Computed values

When TiW₂NiGe₈ (Pm) is calculated with GGA-PBE, the mass per unit volume is 8.960 g/cm^3, the nearest-neighbor distance averaged over all atoms is 2.572 Å, the cell parameter a is 6.593 Å, the b is 3.508 Å, the lattice parameter c is 8.486 Å and the conventional unit cell angle β is 94.77 °.
When V(Al)× (site 2 of 2) in dhcp Al (36-atom supercell, referenced to the pure elements) is calculated with r²SCAN (remark: doubtful), the formation enthalpy is 0.85 eV.
When Cd₄YZn₁₁O₁₆ (P1) is calculated with GGA-PBE, the cell parameter a is 6.433 Å, the b is 6.796 Å and the lattice parameter c is 10.56 Å.
We ran DFT-LDA on V(Pd)× in PdTeSe (P3m1) (27-atom supercell, referenced to the pure elements) and found that its formation enthalpy is 1.65 eV.
When the (11-20) surface plane of NbSiC₂ (P6₃mc) (4.8 Å thick) is calculated with PET-OMAD-S (machine-learned potential), the surface energy σ is 1.86 J/m².
When the (10-10) surface of SnGe (P63mc) (11.2 Å film, hydrogen-capped) is calculated with DFT-LDA (remark: doubtful: it includes the strain energy of another functional's geometry), the surface formation energy with respect to the bulk and H₂ molecules is 0.348 J/m².
We ran HSE on 2H-MoS₂ (P6₃/mmc) and found that its computed maximum bandgap in the neighbourhood of the Fermi energy is 1.344 eV and its computed HOMO-LUMO gap is 1.344 eV.
We ran GGA-PBE on the (010) surface plane of PdAuSn₈ (C222) (5.8 Å thick) (remark: doubtful) and found that its DOS within ~0.2 eV of EF is 0.205 states/eV per atom.
When TiV₃O₈ (P2/m) is calculated with GGA-PBE, the computed VBM–CBM gap is 0.00 eV.
We ran r²SCAN on TiNiSi2 (Pmmn) and found that its DOS within ~0.2 eV of EF is 0.305 states/eV per atom.
When beta-quartz GeO₂ (P6₂22) is calculated with r²SCAN, the computed VBM–CBM gap is 3.92 eV. When GeO2 (rutile, P42/mnm) is measured, the band gap is 4.68 eV (10 K, optical absorption).
We ran GGA-PBEsol on the (11-20) surface of Zr2NC (R-3m) (4.9 Å film) and found that its computed VBM–CBM gap is 0.00 eV.